First-principles data

SrCaNi4Sn2 (P-6m2), Zn substituting for Sn, 12.5% Zn | DFT (r2SCAN) | lattice constant a: 4.312 Å | c: 10.13 Å | average distance from the impurity site to the 6 nearest atoms: 2.435 Å | volume change per atom: -1.101 %
MoW4Ta2 (Cm, no. 8) | DFT (r2SCAN) | lattice constant a: 18.35 Å | unit cell dimension b: 4.517 Å | c: 2.777 Å | ρ_calc: 17.31 g/cm3 | avg. NN distance rNN: 2.752 Å | ∠(a, c) of the conventional cell: 95.88 °
chalcopyrite-type CuPN2, Bi replacing P (Bi_P), 1-in-8 replacement | hybrid DFT (HSE06) | lattice constant a: 4.538 Å | c: 7.884 Å | average distance from the impurity site to the 4 nearest atoms: 2.053 Å | volume change per atom: 5.670 %
K2Zn3O4 (C2/c), S substituting for O (site 1 of 2), 1 in 16 | DFT (r2SCAN) | lattice constant a: 15.18 Å | unit cell dimension b: 6.408 Å | c: 5.740 Å | average distance from the impurity site to the 3 nearest atoms: 2.337 Å | volume change per atom: 4.429 %
TiIn2Se3 (P21/m, no. 11) | rev-vdW-DF2 | lattice constant a: 7.784 Å | unit cell dimension b: 3.751 Å | c: 10.35 Å | ρ_calc: 5.695 g/cm3 | avg. NN distance rNN: 2.699 Å | ∠(a, c) of the conventional cell: 96.97 °
Sn3Ge3Se2Te4 (P1, no. 1) | r2SCAN+rVV10 | lattice constant a: 4.229 Å | unit cell dimension b: 7.348 Å | c: 11.66 Å
Ba2Ga3Sn5 (C222), Pb substituting for Sn (site 1 of 4), 1 in 15 | DFT (PBEsol) | lattice constant a: 7.317 Å | unit cell dimension b: 7.379 Å | c: 10.41 Å | average distance from the impurity site to the 4 nearest atoms: 2.867 Å | volume change per atom: 0.595 %
TiZr4HfN6 (P3m1, no. 156) | DFT (r2SCAN) | lattice constant a: 3.201 Å | c: 15.66 Å
stannite ZnCu2SiTe4, Fe replacing Cu (Fe_Cu), 1-in-8 replacement | DFT (r2SCAN) | lattice constant a: 5.989 Å | c: 11.92 Å | average distance from the impurity site to the 4 nearest atoms: 2.582 Å | volume change per atom: 0.502 %
alpha-copper(II) orthovanadate (P-1, no. 2) | DFT (r2SCAN) | lattice constant a: 5.077 Å | unit cell dimension b: 5.427 Å | c: 6.493 Å [measured: a = 5.18 Å (X-ray diffraction, on the paper's own axes)]
Ba2NiSbO6 (I4/mmm) | DFT (r2SCAN) | lattice constant a: 5.672 Å | c: 8.023 Å
Ag5CuAl4 (Pm) | DFT (r2SCAN) | lattice constant a: 2.862 Å | unit cell dimension b: 4.524 Å | c: 12.32 Å
Sn7Pd4Sr3 (P-1, no. 2) | DFT (r2SCAN) | lattice constant a: 4.628 Å | unit cell dimension b: 8.933 Å | c: 9.134 Å
Sn2Lu (Cmcm, no. 63) | DFT (r2SCAN) | lattice constant a: 4.332 Å | unit cell dimension b: 16.18 Å | c: 4.282 Å | ρ_calc: 9.124 g/cm3 | avg. NN distance rNN: 3.037 Å | minimum atomic pair distance r_min: 2.964 Å
Ta4AlC3 (P63/mmc), Ru substituting for Ta (6-fold site), 12.5% Ru | DFT (r2SCAN) | lattice constant a: 3.143 Å | c: 23.72 Å | average distance from the impurity site to the 6 nearest atoms: 2.163 Å | volume change per atom: -0.672 %
Ti3Ge (Pm-3n, no. 223) | DFT (r2SCAN) | lattice constant a: 5.033 Å
Rh2CaSi2 (I4/mmm, no. 139) | DFT (r2SCAN) | lattice constant a: 4.073 Å | c: 10.01 Å [measured: a = 4.069, c = 9.984 Å (293 K, powder XRD)]
Ti5Pd (P2/m) | DFT (PBEsol) | lattice constant a: 4.378 Å | unit cell dimension b: 3.208 Å | c: 7.158 Å | ρ_calc: 5.997 g/cm3 | avg. NN distance rNN: 2.708 Å | mean interatomic distance between palladium and its 8 nearest neighbouring atoms: 2.705 Å
SnZnAsSb (I212121, no. 24), Ag replacing Zn (Ag_Zn), 1-in-10 replacement | DFT (r2SCAN) | lattice constant a: 6.093 Å | unit cell dimension b: 6.093 Å | c: 12.25 Å | average distance from the impurity site to the 4 nearest atoms: 2.627 Å | volume change per atom: 0.147 %
1T-hafnium ditelluride (P-3m1, no. 164), Ru replacing Hf (Ru_Hf), 1-in-9 replacement | r2SCAN+rVV10 | lattice constant a: 3.909 Å | c: 6.770 Å | average distance from the impurity site to the 6 nearest atoms: 2.758 Å | volume change per atom: -3.102 %
Ru2Si (Pnma, no. 62) | DFT (r2SCAN) | lattice constant a: 5.263 Å | unit cell dimension b: 4.006 Å | c: 7.390 Å
vanadium monoselenide (Cmcm, no. 63), Co replacing vanadium (Co_V), 1-in-16 replacement | DFT (r2SCAN) | lattice constant a: 3.829 Å | unit cell dimension b: 6.403 Å | c: 5.989 Å | average distance from the impurity site to the 6 nearest atoms: 2.621 Å | volume change per atom: -0.513 %
AlZn2PdPt2Ti3 (Amm2, no. 38), Mn replacing Ti (Mn_Ti) (site 1 of 2), with 16.7% manganese | DFT (r2SCAN) (remark: doubtful: the cells may be in different spin or electronic states, so their differences needn't come from the stated change) | lattice constant a: 2.852 Å | unit cell dimension b: 12.82 Å | c: 7.407 Å | average distance from the impurity site to the 13 nearest atoms: 2.820 Å | volume change per atom: 0.310 %
Sn2RhLa (Cmcm, no. 63) | DFT (r2SCAN) | lattice constant a: 4.581 Å | unit cell dimension b: 18.82 Å | c: 4.623 Å | ρ_calc: 7.987 g/cm3 | avg. NN distance rNN: 2.801 Å | minimum atomic pair distance r_min: 2.547 Å
Pt3HfSe6Te2 (P3m1, no. 156) | r2SCAN+D3(BJ) | lattice constant a: 3.809 Å | c: 22.23 Å
SnTi2 (P63/mmc, no. 194), Pd replacing Sn (Pd_Sn), 1-in-12 replacement | DFT (r2SCAN) | lattice constant a: 4.715 Å | c: 5.622 Å | average distance from the impurity site to the 11 nearest atoms: 2.864 Å | volume change per atom: -0.562 %
Ga3In2As3Sb2 (Cm, no. 8) | DFT (r2SCAN) | lattice constant a: 7.377 Å | unit cell dimension b: 21.39 Å | c: 4.242 Å
cadmium tin phosphide chalcopyrite, Ga replacing Cd (Ga_Cd), 1-in-8 replacement | DFT (r2SCAN) | lattice constant a: 5.932 Å | c: 11.52 Å | average distance from the impurity site to the 4 nearest atoms: 2.401 Å | volume change per atom: -0.702 %
Ba4O3 (P-43m, no. 215) | DFT (r2SCAN) | lattice constant a: 6.061 Å
ScNa2KBr6 (R3, no. 146) | DFT (r2SCAN) | lattice constant a: 7.381 Å | c: 20.16 Å
ZnMg5 (R32, no. 155), Ga replacing Zn (Ga_Zn), 1-in-8 replacement | DFT (r2SCAN) | lattice constant a: 5.349 Å | c: 15.13 Å | average distance from the impurity site to the 12 nearest atoms: 3.096 Å | volume change per atom: 0.202 %
MoIrO6 (P4/mnc), Pt substituting for Ir, 1 in 4 | DFT (PBEsol) | lattice constant a: 5.315 Å | c: 7.521 Å | average distance from the impurity site to the 6 nearest atoms: 1.914 Å | volume change per atom: 0.369 %